Computed values

GGA-PBEsol predicts that TlNaBa2I6 [P4/mmm] (at the lattice parameters of TlNaPb2I6) (remark: doubtful) has a calculated Eg of 1.36 eV.
Experimentally, unstrained RbCl (rocksalt, Fm-3m) has a band gap of 8.2 eV (80 K, direct, Γ15(3/2)-Γ1 interband threshold, optical absorption). GLLB-SC predicts that rubidium chloride (RbCl) [Pm-3m] (-0.5% biaxial strain parallel to (110)) has a calculated Eg of 9.47 eV.
In the lab, ZrO2 (P21/c) shows a band gap of 5.5 eV. HSE06@PBE predicts that ZrO2 [Pca21] has a calculated Eg of 5.93 eV.
PBE+D3(BJ) predicts that ordered Hf0.5Zr0.5S2 [P-3m1] (-1.6% biaxial strain parallel to (0001)) has a calculated Eg of 0.62 eV.
WC predicts that anti-Ruddlesden-Popper Ca4Sb2O has a calculated Eg of 0.82 eV.
HSE06 hybrid DFT predicts that a two-dimensional crystal of GeBi2Te4 (uniaxial strain of +2% parallel to the shortest primitive vector) has a calculated Eg of 1.26 eV.
GGA-PBEsol predicts that Nb2CN [P4/mmm] ([110], [001] shear strain component = +0.75%) has a calculated Eg of 0.00 eV.
PBE0@PBE predicts that YSeH [P-6m2] (+1.5% biaxial strain parallel to (0001)) has a calculated Eg of 2.75 eV.
PBE0 predicts that GaYN2 [P3m1] has a calculated Eg of 2.54 eV.
Experimentally, Si0.5Ge0.5 (alloy, amorphous) has an optical gap of 1.43 eV (film, hydrogenated a-Si,Ge:H, about 50 at.% Ge, magnetron sputtered, Tauc plot). r2SCAN meta-GGA gives zinc-blende Si0.5Ge0.5 [F-43m] (under an applied pressure of 2 GPa) a calculated Eg of 0.75 eV.
r2SCAN meta-GGA predicts that Ir2CoNiSi4 [Pm] ([001], [010] shear strain component = +3.6%) has a calculated Eg of 0.00 eV.
HSE06 hybrid DFT gives a sheet of MoSe2 a calculated Eg of 2.06 eV.
GGA-PBE predicts that a two-dimensional crystal of Hf2TiSnS8 (biaxial strain ε∥ = +1.6%) has a calculated Eg of 0.60 eV.
In the lab, unstrained SrTiO3 (perovskite, Pm-3m) shows a band gap of 3.3 eV. GW (G0W0 from PBE) predicts that tausonite (strontium titanium trioxide) (uniaxial ε_[110] = +1.6%, ε⊥ = 0) has a calculated Eg of 3.22 eV.
Measurements on unstrained BaTiO3 (P4mm) find a band gap of 3.1 eV (single crystal). GW (G0W0 from LDA) predicts that tetragonal perovskite barium metatitanate (at the lattice parameters of PbTiO3) has a calculated Eg of 3.56 eV.
As measured, In0.5Ga0.5N (alloy, wurtzite, P63mc) has a band gap of 1.75 eV (film, 295 K, optical absorption). revPBE+D3(BJ) predicts that ordered In0.5Ga0.5N [P3m1] (-3% biaxial strain parallel to (11-20)) has a calculated Eg of 0.34 eV.
Measurements on Mg0.5Zn0.5O (alloy) find a band gap of 4.5 eV (film). r2SCAN meta-GGA gives ordered Mg0.5Zn0.5O [R3m] (+3% biaxial strain parallel to (0001)) a calculated Eg of 2.03 eV.
PBE0@PBE gives SiC3 [Pmm2] a calculated Eg of 2.10 eV.
HSE06@PBE gives Zn4SSe2Te [C2] a calculated Eg of 2.08 eV.
Experimentally, Ba2BiTaO6 (R-3) has a band gap of 3.2 eV (film, 40 nm, optical absorption). rVV10 predicts that Ba2BiTaO6 [Pmm2] (on the lattice of Pb2BiTaO6) has a calculated Eg of 1.71 eV.
GGA-PBE gives LiNiOS [R3m] (at 8 GPa) a calculated Eg of 0.00 eV.
GGA-PBEsol predicts that Y2AuP3 [P-6m2] has a calculated Eg of 0.00 eV.
GGA-PBEsol predicts that strontium cerium oxide (SrCeO3) [P3m1] (+0.8% biaxial strain parallel to (0001)) has a calculated Eg of 1.87 eV.
Experiment gives Re3B (Cmcm) at ambient pressure a band gap of 0 eV (a metal, no gap). r2SCAN meta-GGA gives Re3B [Cmcm] (under an applied pressure of 20 GPa) a calculated Eg of 0.00 eV.